## C$_{16}$H$_{10}$ZnN$_{4}$S$_{4}$ [C2], biaxially strained by +2% in the (010) plane, cell otherwise fixed
DD-r2SCANH results
theoretical lowest direct bandgap: 4.999 eV

## SnZnS$_{3}$ [R-3]
HSE results
theoretical lowest direct bandgap: 2.409 eV
hole effective mass m$_{h}$* harmonically averaged over directions: 0.539 m0

## C$_{9}$H$_{7}$N$_{3}$OS [P-1]
HSE06+D3 results
theoretical lowest direct bandgap: 3.237 eV
hole effective mass m$_{h}$* harmonically averaged over directions: 3.951 m0

## SrRaO$_{4}$ [C2/m], under 12 GPa
M11 results
theoretical lowest direct bandgap: 9.580 eV

## PdGeSe$_{4}$ [P2/m]
HSE06+D3(BJ) results
remark: doubtful
theoretical lowest direct bandgap: 0.671 eV

## ordered In$_{0.75}$Ga$_{0.25}$Sb [I-42m], +2% strain along the [110] axis, no transverse cell relaxation
HSE results
theoretical lowest direct bandgap: 0.160 eV

## BeCd3Te4 [I-42m], +2.25% shear strain between [100] and [001]
r²SCAN results
theoretical lowest direct bandgap: 1.608 eV

## C$_{14}$H$_{4}$S$_{12}$ [P2$_{1}$]
r2SCAN+D3(BJ) results
theoretical lowest direct bandgap: 1.378 eV

## Be3Cd3SeTe5 [P3m1], on the lattice of Be3Zn3SeTe5
HSEsol results
theoretical lowest direct bandgap: 1.657 eV
hole effective mass m$_{h}$* harmonically averaged over directions: 0.404 m0

## ordered Mg$_{0.5}$Hg$_{0.25}$Zn$_{0.25}$S [Cm], (010) plane strained biaxially by +3%
HSE results
theoretical lowest direct bandgap: 2.147 eV
median photon energy hν for optical transitions: 7.287 eV
strain-induced change in total energy: 13.27 meV atom⁻¹
⟨σ$_{∥}$⟩ (tension positive): 3.168 GPa

## SbN$_{9}$ [R-3], under 2 GPa
evGW0@r2SCAN results
theoretical lowest direct bandgap: 4.793 eV
median photon energy hν for optical transitions: 7.971 eV

## ordered Mg$_{0.5}$Cd$_{0.5}$S [Pmc2$_{1}$]
DD-RSH-CAM results
theoretical lowest direct bandgap: 3.869 eV

## Y$_{4}$Ba$_{3}$O$_{9}$ [R3]
r²SCAN results
theoretical lowest direct bandgap: 3.998 eV
experiment: band gap = 5.59 eV (powder, diffuse reflectance)

## CdH$_{12}$TeO$_{9}$ [R3]
r²SCAN results
theoretical lowest direct bandgap: 4.939 eV

## Zr2NiS4 [Cm], -1.5% uniaxial strain along [010]
HSE results
theoretical lowest direct bandgap: 0.672 eV

## Pb$_{4}$CdS$_{3}$Se$_{2}$ [I4/mmm]
PBE0 results
theoretical lowest direct bandgap: 1.771 eV

## ZrSn2S4Se2 [C2/m], -1.5% biaxial strain in the (001) plane
HSE06+D3 results
theoretical lowest direct bandgap: 1.375 eV
strain-induced change in total energy: 5.127 meV atom⁻¹
⟨σ$_{∥}$⟩ (tension positive): -2.242 GPa

## ZnCdCaSe$_{3}$ [Imm2]
HSE results
theoretical lowest direct bandgap: 2.390 eV

## SbNO [I212121], -4.5% uniaxial strain along [001]
GGA-PBEsol results
theoretical lowest direct bandgap: 1.298 eV

## Na4CuCl5 [R3m]
HSE results
theoretical lowest direct bandgap: 3.116 eV

## alpha-KrF$_{2}$, under 2 GPa
DD-RSH-CAM results
theoretical lowest direct bandgap: 8.638 eV

## zinc-blende MgTe, (110) plane strained biaxially by -0.5%
BLYP results
theoretical lowest direct bandgap: 2.324 eV
experiment: unstrained MgTe (F-43m): band gap = 3.6 eV

## Fe2As2N3Br3 [P1], on the lattice of Fe2P2N3Br3
GW (G0W0 from r2SCAN) results
theoretical lowest direct bandgap: 1.838 eV

## beta-V$_{2}$Mg$_{2}$O$_{7}$, (001) plane strained biaxially by -1.5%
M06-SX results
theoretical lowest direct bandgap: 5.370 eV